First-principles data

Task: estimate the r2SCAN+rVV10 result for LiErS2 (R-3m).
Answer: elastic shear modulus 36 GPa and elastic modulus 89 GPa

Q: What does DFT-r2SCAN give for fcc Ir (Fm-3m)?
A: The elastic shear modulus is 240 GPa and the elastic modulus is 594 GPa.
Experimentally, it has a shear modulus of 210 GPa (fcc, 298 K, annealed) and a Young's modulus of 517 GPa (polycrystal, annealed).

Q: What does DFT-r2SCAN give for Ho2Au3 (I4/mmm)?
A: The elastic shear modulus is 36 GPa and the elastic modulus is 97 GPa.

Q: What does DFT-r2SCAN give for YNiAl5 (Cmcm)?
A: The elastic shear modulus is 19 GPa and the elastic modulus is 53 GPa.

Q: What does DFT-r2SCAN give for Ti3WN4 (Pm-3m)?
A: The elastic shear modulus is 173 GPa and the elastic modulus is 441 GPa.

Q: What does DFT-r2SCAN give for La2TiN3 (C2/c)?
A: The elastic shear modulus is 59 GPa and the elastic modulus is 154 GPa.

Q: What does DFT-r2SCAN give for D019 Fe3Sn (P63/mmc)?
A: The elastic shear modulus is 51 GPa and the elastic modulus is 134 GPa.

Task: estimate the DFT-r2SCAN result for BaAg2O2 (P-3m1).
Answer: elastic shear modulus 27 GPa and elastic modulus 73 GPa

Q: What does DFT-r2SCAN give for cubic GeTe?
A: The elastic shear modulus is 45.8 GPa and the elastic modulus is 106 GPa.
In experiments on GeTe (R3m), the shear modulus is 23.4 GPa (ultrasonic pulse-echo time of flight). In experiments on GeTe (rhombohedral, R3m), the Young's modulus is 58.5 GPa (ceramic, 300 K, derived from ultrasonic sound velocities).

Q: What does DFT-r2SCAN give for Ti2Sn (P63/mmc)?
A: The elastic shear modulus is 67 GPa and the elastic modulus is 169 GPa.

Q: What does DFT-r2SCAN give for V3B2 (P4/mbm)?
A: The elastic shear modulus is 215 GPa and the elastic modulus is 509 GPa.

Task: estimate the r2SCAN+U result for ZrV3O9 (P21).
Answer: elastic shear modulus 42 GPa and elastic modulus 104 GPa

Q: What does DFT-r2SCAN give for Ca5Ir19P12 (P-62m)?
A: The elastic shear modulus is 78 GPa and the elastic modulus is 209 GPa.

Task: estimate the r2SCAN+rVV10 result for GaS (R-3m).
Answer: elastic shear modulus 23 GPa and elastic modulus 57 GPa

Q: What does DFT-r2SCAN give for Mn5Ir (Cmmm)?
A: The elastic shear modulus is 78 GPa and the elastic modulus is 188 GPa.

Task: estimate the DFT-r2SCAN result for Y4Zr3O12 (P-1).
Answer: elastic shear modulus 81 GPa and elastic modulus 210 GPa

Q: What does DFT-r2SCAN give for Ba2Ta5O9 (P4/mmm)?
A: The elastic shear modulus is 127 GPa and the elastic modulus is 316 GPa.

Task: estimate the DFT-r2SCAN result for kotulskite (PdTe).
Answer: elastic shear modulus 20 GPa and elastic modulus 56 GPa

Task: estimate the DFT-r2SCAN result for Ti3VMo (P21/m).
Answer: elastic shear modulus 52 GPa and elastic modulus 138 GPa

Q: What does DFT-r2SCAN give for BeB12C2 (R-3m)?
A: The elastic shear modulus is 180 GPa and the elastic modulus is 428 GPa.

Task: estimate the DFT-r2SCAN result for LiMnO4·3H2O (P63mc).
Answer: elastic shear modulus 14 GPa and elastic modulus 35 GPa

Task: estimate the DFT-r2SCAN result for GdFeO3-type YVO3.
Answer: elastic shear modulus 92 GPa and elastic modulus 239 GPa

Q: What does DFT-r2SCAN give for FeAl2O4 (Fd-3m)?
A: The elastic shear modulus is 84 GPa and the elastic modulus is 222 GPa.
In the lab, it shows a shear modulus of 83.95 GPa (spinel, 298 K, Hill average from single-crystal constants, ultrasonic pulse).

Task: estimate the r2SCAN+rVV10 result for C6O2F4 (P21/c).
Answer: elastic shear modulus 6 GPa and elastic modulus 15 GPa